{"formula": "willemite-II silicon nitride", "sg": "I-43d", "measured": "Si3N4 (amorphous): band gap 5.0 eV (approximate value)", "xc": "PBE0@PBE", "calculated band gap [eV]": 6.20}
{"formula": "FeNi₂Pt", "sg": "Pmmm", "xc": "PET-OMat-S (machine-learned potential)", "ΔEf [eV per atom]": -0.11}
{"formula": "yttrium oxide", "sg": "P-42₁c", "case": "(110)-plane biaxial strain: +2.4%", "measured": "unstrained Y2O3 (Ia-3): band gap 5.6 eV (approximate)", "xc": "TPSS", "calculated minimum vertical band gap [eV]": 3.736}
{"formula": "HfWSe₅", "sg": "I4mm", "xc": "PET-MAD-S 1.6 (machine-learned potential)", "lowest Γ-point phonon frequency excluding acoustic modes (imaginary reported as negative) [cm-1]": -44.91}
{"formula": "GeSi₇", "sg": "Pmm2", "case": "at a pressure of 2 GPa", "xc": "LDA", "V/N [A^3/atom]": 19.4}
{"formula": "MgSn₃O₄", "sg": "P4mm", "xc": "HSE06@PBE", "calculated band gap [eV]": 1.71}
{"formula": "rock salt tin telluride", "case": "(110)-plane biaxial strain: +2%", "measured": "unstrained SnTe (Fm-3m): volume 31.55 Å³/atom (diffraction)", "xc": "PBE+SOC", "V/N [A^3/atom]": 34.3}
{"formula": "BaCuRuAs2", "sg": "I-4m2", "case": "+1% uniaxial strain along [001]", "xc": "SevenNet-0 (machine-learned potential)", "V/N [A^3/atom]": 21.7}
{"formula": "Cu₂SiO₄", "sg": "I4₁/amd", "case": "(001)-plane biaxial strain: +2.4%", "xc": "SevenNet-l3i5 (machine-learned potential)", "total energy per atom referenced to zero strain [meV per atom]": 10.34, "⟨σ∥⟩ (tension positive) [GPa]": 6.457}
{"formula": "manganese sulfate", "sg": "Cmcm", "case": "(100)-plane biaxial strain: -0.75%", "measured": "unstrained MnSO4 (Cmcm): ordered moment 4.8 μB (for Mn, 4.2 K, neutron powder diffraction)", "xc": "LDA", "hole effective mass (harmonic mean over directions) [mₑ]": 1.236, "highest spin magnetic moment among all atomic sites [μ_B]": 4.825}
{"formula": "NbWSi₄", "sg": "C2/m", "case": "(100)-plane biaxial strain: +0.75%", "xc": "PET-OMat-S (machine-learned potential)", "V/N [A^3/atom]": 14.4}
{"formula": "fluorite thorium dioxide", "case": "(001)-plane biaxial strain: +2%", "measured": "unstrained ThO2 (Fm-3m): static permittivity 18.9 (298 K)", "xc": "r2SCAN+D3(BJ)-ATM", "low-frequency dielectric constant": 22.8}
{"formula": "Co2IrPd2Si5", "sg": "P4mm", "xc": "PET-OMat-S (machine-learned potential)", "ΔEf [eV per atom]": -0.30}
{"formula": "TaWS₄", "case": "2D sheet, ε_biax = +1.5% in plane", "xc": "PET-OMAD-S (machine-learned potential)", "total energy per atom referenced to zero strain [meV per atom]": 6.281, "mean in-plane 2D stress (positive = tensile) [N/m]": 2.179}
{"formula": "Ti₅Te₄", "sg": "I4/m", "case": "at a pressure of 4 GPa", "xc": "PBE", "N(E) within ~0.2 eV of EF [states/eV per atom]": 0.717}
{"formula": "Cs₂SnGeCl₆", "sg": "P4/mmm", "xc": "LDA", "remark": "without LO-TO splitting", "highest phonon wavenumber at q = 0 (without LO–TO splitting) [cm-1]": 250}
{"formula": "Pb3HfZr2O9", "sg": "P3m1", "case": "+3% biaxial strain in the (0001) plane, other dimensions held", "xc": "PBEsol", "remark": "without LO-TO splitting", "highest phonon wavenumber at q = 0 (without LO–TO splitting) [cm-1]": 711}
{"formula": "iridium", "measured": "volume 14.15 Å³/atom (diffraction)", "xc": "PW91", "V/N [A^3/atom]": 14.6}
{"formula": "Ti₂GeSi", "sg": "P4/mmm", "case": "at a pressure of 8 GPa", "xc": "LDA (VWN)", "N(E) within ~0.2 eV of EF [states/eV per atom]": 0.559, "mean Fermi velocity ⟨vF⟩ [10⁵ m/s]": 4.503}
{"formula": "zinc blende gallium nitride", "case": "(001)-plane biaxial strain: +1.6%", "xc": "PBEsol", "total energy per atom referenced to zero strain [meV per atom]": 4.436, "⟨σ∥⟩ (tension positive) [GPa]": 3.920}
{"formula": "BiNiO3", "sg": "R3c", "case": "+0.8% biaxial strain in the (0001) plane", "xc": "PBEsol", "lattice parameter a [Å]": 5.467, "unit-cell parameter c [Å]": 12.96, "mass per unit volume [g/cm^3]": 9.374, "average nearest-neighbor distance ⟨dNN⟩ [Å]": 2.029, "shortest center-to-vertex distance in the Bi coordination polyhedron [Å]": 2.367, "longest Bi bond length in the first coordination shell [Å]": 2.399}
{"formula": "PbSi5Ge4C2", "sg": "Cm", "case": "+1.5% biaxial strain in the (001) plane, other dimensions held", "xc": "r2SCAN", "N(E) within ~0.4 eV of EF [states/eV per atom]": 0.091, "total energy per atom referenced to zero strain [meV per atom]": 5.686, "⟨σ∥⟩ (tension positive) [GPa]": 3.227}
{"formula": "CaNdFeO₄", "sg": "Cmc2₁", "xc": "PBE+U", "ΔEf [eV per atom]": -2.92}
{"formula": "BaBC₇", "sg": "Amm2", "xc": "PBEsol", "V/N [A^3/atom]": 13.0}
{"formula": "InGaS₂", "sg": "P6₃mc", "xc": "PBE+D3", "lowest Γ-point phonon frequency excluding acoustic modes (imaginary reported as negative) [cm-1]": -57.95}
{"formula": "Ba₂BiNbO₆", "sg": "I4/m", "xc": "MACE-MPA-0 (machine-learned potential)", "remark": "without LO-TO splitting", "highest phonon wavenumber at q = 0 (without LO–TO splitting) [cm-1]": 709}
{"formula": "tungsten", "measured": "volume 15.85 Å³/atom (diffraction)", "xc": "LAK", "V/N [A^3/atom]": 16.2}
{"formula": "CoPt3SiGe3", "sg": "Pm", "xc": "MACE-MPA-0 (machine-learned potential)", "isotropic shear modulus μ (Hill approximation) [GPa]": 58.08, "Hill-averaged Young's modulus [GPa]": 155.4}
{"formula": "Cu2Nb3S6Te", "sg": "Amm2", "xc": "PET-OMAD-S (machine-learned potential)", "ΔEf [eV per atom]": -0.86}
{"formula": "lithium scandium tetrafluoride", "sg": "R-3m", "xc": "PBE", "lowest Γ-point phonon frequency excluding acoustic modes (imaginary reported as negative) [cm-1]": -154.7, "average high-frequency dielectric constant": 2.478, "n∞ (orientational average)": 1.574, "birefringence (ne − no)": 0.028}
{"formula": "LuAlO3", "sg": "R3c", "xc": "MACE-MPA-0 (machine-learned potential)", "V/N [A^3/atom]": 10.2}
{"formula": "TaSbS₅", "sg": "I4mm", "case": "at a pressure of 20 GPa", "xc": "PBEsol", "V/N [A^3/atom]": 20.1}